DFT results

formula	symmetry	system	functional	result	measured
dolomite-type BaSn(BO$_{3}$)$_{2}$	-	window: 120 500	DFT-PBEsol	wavenumber of the most intense Raman band in the 120–500 cm⁻¹ region 399 cm^-1; scattering efficiency S of the strongest band at Raman shifts from 120 to 500 cm⁻¹ 160.3 10⁻⁹ per cm and steradian; total Raman dS/dΩ (non-LO modes, 120–500 cm⁻¹) 230.0 10⁻⁹ per cm and steradian; area of the dominant Raman band in the 120–500 cm⁻¹ window normalised to the whole-spectrum area 57 %; highest Γ-point phonon frequency without LO–TO splitting 1221 cm^-1	-
Li$_{2}$O$_{2}$ (lithium peroxide)	Cmce	-	DFT-r2SCAN	E$_{hull}$ (compound itself excluded from the hull) 56 meV/atom	-
RbLi3F4	No. 190	-	DFT-r2SCAN	zero-field quadrupolar resonance frequency ν$_{NQR}$ for Li-7 0.216 MHz; lithium-7 quadrupolar coupling 0.432 MHz	-
La2BCN	I4mm	-	r²SCAN+rVV10	formation energy from the elements -0.87 eV/atom	-
K$_{2}$HI$_{2}$O$_{6}$Cl	Pca2$_{1}$	-	DFT-r2SCAN	calculated minimum vertical gap between the valence and conduction bands 3.54 eV	-
FeSe (iron(II) selenide)	P4/nmm	-	DFT-r2SCAN	m*$_{DOS}$,e 7.188 mₑ; electron effective mass in the lightest direction 2.082 mₑ; heaviest principal electron mass 6.404 mₑ; energy separation to the next conduction band at the CBM 0.24 eV; hole density-of-states effective mass 4.086 mₑ; hole effective mass in the lightest direction 1.404 mₑ	-
InPd2Dy	Fm-3m, No. 225	-	PBEsol, at 300 K with vibrations	finite-temperature volume V at 300 K (DFT-PBEsol, vibrations included) 18.91 Å³/atom	volume = 18.97 Å³/atom (diffraction)
wurtzite-derived magnesium germanium nitride	-	-	DFT-r2SCAN	hole effective mass in the heaviest direction 3.56 mₑ; vertical energy spacing from the valence band edge to the next band below 0.09 eV; smallest splitting between the lowest and next conduction bands near the conduction band minimum 2.28 eV; smallest energy separation to the next band among states near the valence band maximum 0.01 eV	-